{"compound": "rock-salt rubidium hydride", "space_group": "Fm-3m", "method": "GGA-PBEsol", "bulk elastic modulus [GPa]": 12, "experiment": "bulk modulus = 10 GPa (powder, high-pressure X-ray diffraction)"}
{"compound": "stannic selenide (SnSe2)", "space_group": "C2/c", "method": "r2SCAN0", "computed band gap [eV]": 1.71, "experiment": "SnSe2 (P-3m1): band gap = 1.05 eV (approximate value)"}
{"compound": "Hf3Zr2TiAg6", "space_group": "Cmm2", "method": "r²SCAN", "unit cell dimension a [Å]": 4.836, "unit cell dimension b [Å]": 14.50, "cell length c [Å]": 6.555, "crystal density [g/cc]": 10.21, "mean nearest-neighbour distance [Å]": 2.855}
{"compound": "Ta3Pb", "space_group": "I-42m", "method": "HSE", "density of states N(E) averaged over approximately EF ± 0.4 eV [states/eV per atom]": 0.410}
{"compound": "LiAlSe2", "space_group": "I-42d", "system": "-1.6% uniaxial strain along [100]", "method": "GGA-PBEsol", "orientationally averaged effective hole mass (harmonic average) [m0]": 0.546, "energy relative to the unstrained structure [meV per atom]": 0.637, "uniaxial stress σ (positive in tension) [GPa]": -0.490}
{"compound": "MgAl2PbO6", "space_group": "R3", "method": "r²SCAN", "computed min. direct gap [eV]": 1.918}
{"compound": "Zr2NiGeSi", "space_group": "C2/m", "system": "-2.4% biaxial strain in the (001) plane", "method": "r²SCAN", "maximum first-shell Ni–neighbour separation r_max [Å]": 2.439, "strain along the (001) plane normal [%]": 1.925}
{"compound": "Pd2Cu13", "space_group": "P-1", "method": "BEEF-vdW", "density of states N(E) averaged over approximately EF ± 0.4 eV [states/eV per atom]": 0.315}
{"compound": "ZrCuAl", "space_group": "P-62m", "method": "GGA-PBEsol", "density of states N(E) averaged over approximately EF ± 0.2 eV [states/eV per atom]": 0.439, "G_Hill [GPa]": 73.95, "aggregate Young's modulus Y (VRH) [GPa]": 187.2, "elastic stiffness constant C11 [GPa]": 215.2, "elastic stiffness constant C12 [GPa]": 81.88, "elastic stiffness constant C13 [GPa]": 103.7}
{"compound": "Ba2Cu2Cd2Te5", "space_group": "P1", "system": "P1 ordering, 59% unlike pairs", "method": "GGA-PBEsol", "volume per atom [A^3/atom]": 30.3}
{"compound": "Ru8Ga", "space_group": "I4/mmm", "system": "at the lattice parameters of Cu8Ga", "method": "HSE", "density of states N(E) averaged over approximately EF ± 0.2 eV [states/eV per atom]": 0.498}
{"compound": "Pb2HFBr2", "space_group": "P-4m2", "method": "MS2", "volume per atom [A^3/atom]": 21.6}
{"compound": "zirconium disulphide (ZrS2)", "space_group": "P6_3mc", "method": "MVS", "orientationally averaged effective hole mass (harmonic average) [m0]": 0.871}
{"compound": "1T-titanium(IV) selenide", "method": "rev-vdW-DF2", "density of states N(E) averaged over approximately EF ± 0.2 eV [states/eV per atom]": 0.329, "⟨vF⟩ [10⁵ m/s]": 3.695, "total energy with respect to the R-3m structure [meV per atom]": -7.09}
{"compound": "NaAg2AlF6", "space_group": "Fm-3m", "method": "HSE", "volume per atom [A^3/atom]": 12.8}
{"compound": "CsTlAu2I4", "space_group": "I222", "system": "at the lattice parameters of RbTlAu2I4", "method": "LC-ωPBE", "computed band gap [eV]": 8.43}
{"compound": "germanium(IV) selenide (GeSe2)", "space_group": "P4_12_12", "method": "LDA", "volume per atom [A^3/atom]": 25.0}
{"compound": "Sr3IrO6", "space_group": "Fm-3m", "method": "vdW-DF-C09", "remark": "doubtful: it includes the strain energy of another functional's geometry", "enthalpy of formation [eV atom⁻¹]": -2.30}
{"compound": "Hf4O", "space_group": "Pm-3m", "method": "MACE-MPA-0 (machine-learned potential)", "lowest q = 0 optical phonon frequency ν_opt (minus sign if imaginary) [cm-1]": 79.93}
{"compound": "Ca2MgHg4Ga3", "space_group": "P-4m2", "system": "at the lattice parameters of Ca2MgAu4Ga3", "method": "rMS-RPBEl", "density of states N(E) averaged over approximately EF ± 0.2 eV [states/eV per atom]": 0.375}
{"compound": "In2BiS4", "space_group": "Imma", "system": "+4.5% uniaxial strain along [010], other dimensions held", "method": "r²SCAN", "mean nearest-neighbour distance [Å]": 2.692, "shortest S nearest-neighbour distance [Å]": 2.633, "maximum first-shell S–neighbour separation r_max [Å]": 2.862}
{"compound": "La2Co3Ga", "space_group": "R-3m", "method": "r²SCAN", "crystal density [g/cc]": 8.594, "mean nearest-neighbour distance [Å]": 2.561, "unit cell dimension a [Å]": 5.556, "cell length c [Å]": 11.37, "mean distance between the lanthanum site and the 16 closest atoms [Å]": 3.126}
{"compound": "Mn5Ir", "space_group": "Amm2", "method": "GGA-PBEsol", "volume per atom [A^3/atom]": 11.0}
{"compound": "ordered AlP0.5As0.5", "space_group": "Pmn2_1", "system": "uniaxial strain ε = -2.4% along [010]", "method": "MACE-MPA-0 (machine-learned potential)", "volume per atom [A^3/atom]": 21.9}